Simulation summary

- hexagonal Mg3Ca (P6_3/mmc): revTPSS atomic volume 26.7 Å^3/atom
- delafossite YCuO2 (R-3m), +1.5% shear strain between [11-20] and [1-100]: HSE06 theoretical minimum direct band gap 4.054 eV
- trigonal Ga2Cu2CaSr (P-3m1): GGA-PBEsol formation enthalpy -0.29 eV per atom
- ZrNiCuAl (P-6m2): HSE06 atomic volume 14.9 Å^3/atom
- Al4P3As (Amm2), -4.5% biaxial strain in the (010) plane, other dimensions held: GGA-PBEsol energy relative to the unstrained structure 58.05 meV/atom, mean in-plane stress (negative in compression) -10.58 GPa
- orthorhombic BiFr4AsSb4 (Fmm2): GGA-PBEsol (remark: doubtful: the gap is so narrow that the bands may be inverted) harmonic average of the effective mass of holes over crystal directions 0.385 m₀
- hexagonal AlGa2Zr6 (P-62m): r²SCAN formation enthalpy -0.44 eV per atom
- cubic Y3MgO (Pm-3m): GGA-PBEsol mean density of states in a window of roughly ±0.2 eV centred on E_F 0.654 states/eV per atom, polycrystalline shear modulus in the Voigt-Reuss-Hill approximation 50.99 GPa, Hill-averaged Young's modulus 124.2 GPa, stiffness matrix element C11 133.4 GPa, stiffness matrix element C12 43.62 GPa, stiffness matrix element C44 55.51 GPa
- rhombohedral Mg4TeO7 (R3): GGA-PBEsol (remark: doubtful: the cell and its end members may not have kept one structure) alloy formation enthalpy from the Pa-3 parent compounds MgO2 and MgTe2 235.0 meV/atom
- tetragonal B3As2Sb (I-4m2), P = 5 GPa: GGA-PBEsol (remark: without LO-TO splitting) highest-frequency Γ mode without LO–TO splitting 715 cm-1
- CdScSe2 (P4/mmm): LDA formation enthalpy -1.05 eV per atom
- rhombohedral InZnPdBa (R3m): GGA-PBEsol lowest zone-center optical phonon frequency (negative if imaginary) 60.80 cm-1
- Ga3Al2AsSb4 (R3m), -2.4% uniaxial strain along [0001]: PET-MAD-S 1.6 (machine-learned potential) energy relative to the unstrained structure 4.998 meV/atom, longitudinal stress in uniaxial tension (+) or compression (−) -2.347 GPa
- trigonal MoZr2Se3Te3 (P3m1): r2SCAN+rVV10 mean density of states in a window of roughly ±0.2 eV centred on E_F 0.298 states/eV per atom, polycrystalline shear modulus in the Voigt-Reuss-Hill approximation 24.33 GPa, Hill-averaged Young's modulus 58.67 GPa, stiffness matrix element C11 99.37 GPa, stiffness matrix element C12 17.97 GPa, stiffness matrix element C13 13.06 GPa
- cubic double perovskite barium zinc tungstate, biaxially strained by +2.4% in the (110) plane: r2SCAN+SOC energy relative to the unstrained structure 12.16 meV/atom, mean in-plane stress (negative in compression) 5.830 GPa
- hexagonal Ga5IrSc3 (P-62m): PET-OMat-S (machine-learned potential) lowest zone-center optical phonon frequency (negative if imaginary) 104.2 cm-1
- orthorhombic Sn5AlFe4Mn2 (Immm): r²SCAN magnetic moment per atom 1.18 μ_B/atom
- orthorhombic Ga3P2As (Pmm2), lattice parameters set to In3P2As values: HSE06 theoretical band gap 0.35 eV
- diindium pentatelluride(I): rVV10 atomic volume 36.0 Å^3/atom; vs expt.: In2Te5 (C2/c): volume 35.19 Å³/atom (diffraction)
- trigonal Zn3HgS2Te2 (P3m1): WC formation enthalpy -0.40 eV per atom
- orthorhombic VWGeSi3 (Amm2): HSE06 atomic volume 13.4 Å^3/atom
- rhombohedral Sn2ZnCdO6 (R3): BEEF-vdW harmonic average of the effective mass of holes over crystal directions 2.889 m₀
- hexagonal CuAgCa2P2 (P-6m2): GGA-PBEsol mean density of states in a window of roughly ±0.2 eV centred on E_F 0.150 states/eV per atom, polycrystalline shear modulus in the Voigt-Reuss-Hill approximation 44.58 GPa, Hill-averaged Young's modulus 111.5 GPa, stiffness matrix element C11 174.8 GPa, stiffness matrix element C12 67.22 GPa, stiffness matrix element C13 37.41 GPa
- cubic ZnAuTiMg (F-43m): PET-OMat-S (machine-learned potential) polycrystalline shear modulus in the Voigt-Reuss-Hill approximation 42.75 GPa, Hill-averaged Young's modulus 111.9 GPa, stiffness matrix element C11 123.5 GPa, stiffness matrix element C12 84.28 GPa, stiffness matrix element C44 71.50 GPa, Poisson's ratio (Voigt–Reuss–Hill average) 0.308
- trigonal ZrSSe (P3m1): PBEsol on HSE06 bands + SOC directionally averaged electron mobility at 300 K 30.52 cm²/Vs, electron mobility in the ab plane at 300 K 37.92 cm²/Vs, electron mobility parallel to c at 300 K 15.71 cm²/Vs, average in-plane electron mobility at 300 K (strain plane) 37.92 cm²/Vs, electron mobility perpendicular to the strained plane at 300 K 15.71 cm²/Vs, Tr(μ_h)/3 at T = 300 K 70.18 cm²/Vs
- trigonal SnRu2MnSc2 (P-3m1): HSE06 atomic volume 16.9 Å^3/atom
- triclinic Sn2HgZnP3Sb (P1): HSE06 theoretical minimum direct band gap 0.598 eV, harmonic average of the effective mass of holes over crystal directions 0.123 m₀
- Mg2RuZn (Imm2): GGA-PBEsol (remark: without LO-TO splitting) highest-frequency Γ mode without LO–TO splitting 329 cm-1
- rhombohedral YIn2Sc2N5 (R-3m): revTPSS (remark: doubtful: it includes the strain energy of another functional's geometry) formation enthalpy -1.06 eV per atom
- hexagonal germanium oxide: B1WC theoretical band gap 5.27 eV; vs expt.: band gap 6.6 eV (hexagonal, quartz type)
- tetragonal RhCoBaGe2 (I-4m2): r²SCAN lattice constant a 4.088 Å, lattice constant c 12.31 Å, volumetric mass density 7.171 g/cm³, nearest-neighbor distance averaged over all atoms 2.589 Å
- trigonal Zr6C (P-31m): GGA-PBEsol theoretical band gap 0.00 eV